Computed values

[DFT-r2SCAN] Mg3Fe2SnS8 (space group R-3m): computed Eg = 0.56 eV
[DFT-r2SCAN] KBiF6 (space group P42/mcm, #132): average volume per atom = 17.6 Å^3/atom; vs observed: KBiF6 (P-4c2): volume 17.33 Å³/atom (diffraction)
[DFT-PBE] LaUO4 (space group R-3m): max. atomic moment = 0.88 μB, saturation magnetisation μ_0M_s = 0.14 T, abs((N_↑ − N_↓)/(N_↑ + N_↓)) at EF = 100 %, energy advantage of parallel spin alignment over the best alternative arrangement = 0.0 meV per magnetic atom
[DFT-r2SCAN] CaSn(BO3)2 (space group R-3c, #167): formation enthalpy = -2.62 eV atom⁻¹
[r²SCAN+rVV10] Zr2ZnN (space group P63/mmc, #194): formation enthalpy = -1.10 eV atom⁻¹
[r²SCAN+rVV10] LiWOF2 (space group P1, #1): formation enthalpy = -2.21 eV atom⁻¹
[DFT-r2SCAN] B2 YTl, NM calculation: mass density = 9.01 g cm⁻³, atomization energy per atom = 3.56 eV atom⁻¹, Fermi-level density of states = 0.69 per eV per atom
[r²SCAN+rVV10] Na2HgO2 (space group I4/mmm, #139): computed Eg = 2.00 eV
[DFT-r2SCAN] ordered K0.5Li0.5F (space group I-42d, #122): average volume per atom = 13.8 Å^3/atom
[DFT-r2SCAN] NiFe2VO6 (space group Pc): energy relative to competing phases = 47 meV/atom, atomization energy per atom = 5.42 eV atom⁻¹
[DFT-PBE] TaNbS (space group P4/nmm, #129): mass density = 9.71 g cm⁻³, energy relative to competing phases = 16 meV/atom, atomization energy per atom = 6.72 eV atom⁻¹, Fermi-level density of states = 0.70 per eV per atom
[r²SCAN+D4] SiI2ClF5 (space group P1): energy relative to competing phases = 114 meV/atom
[r²SCAN+U fit to orders] RuV2O6 (space group P42/mnm, #136), transition: Curie: magnon bandwidth from energy mapping = 135 meV, Dsw (energy-mapping method) = 66 meV Å²
[DFT-PBE] La2AlRhS6 (space group P21/c, #14): net spin moment = 0.00 μB per atom
[DFT-HSE06] IrTeBr (space group P21/m): computed Eg = 1.50 eV
[PBEsol+DMFT at 600 K with a fixed double counting] CaFe4Al8 (space group I4/mmm, #139), double counting: fixed, kelvin: 600: relative DMFT spectral weight of the magnetic ions at the poorer gap edge (taken as 0 for no gap or a gap set by a wide band) = 0.0 %
[DFT-r2SCAN] CdCrSe2 (space group Cm, #8): average volume per atom = 24.1 Å^3/atom
[DFT-PBE] U9Si2C8 (space group I4/mmm, #139): formation enthalpy = -0.16 eV atom⁻¹
[DFT-r2SCAN] K7Ni2O8 (space group P1, #1): computed Eg = 0.00 eV
[DFT-PBE] CsSrPS4 (space group P21): mass density = 2.97 g cm⁻³, atomization energy per atom = 3.79 eV atom⁻¹
[DFT-PBE] Li2CoH5 (space group Cmcm, #63): mass density = 2.48 g cm⁻³, energy relative to competing phases = 18 meV/atom, atomization energy per atom = 2.70 eV atom⁻¹
[DFT-r2SCAN] PbNiF6 (space group R-3, #148): formation enthalpy = -2.16 eV atom⁻¹
[DFT-r2SCAN] ErRh3Ir3Ge4 (space group P-6m2, #187): average volume per atom = 15.5 Å^3/atom
[DFT-r2SCAN] Si2B2O7 (space group C2, #5): mass density = 2.57 g cm⁻³, energy relative to competing phases = 14 meV/atom, atomization energy per atom = 6.57 eV atom⁻¹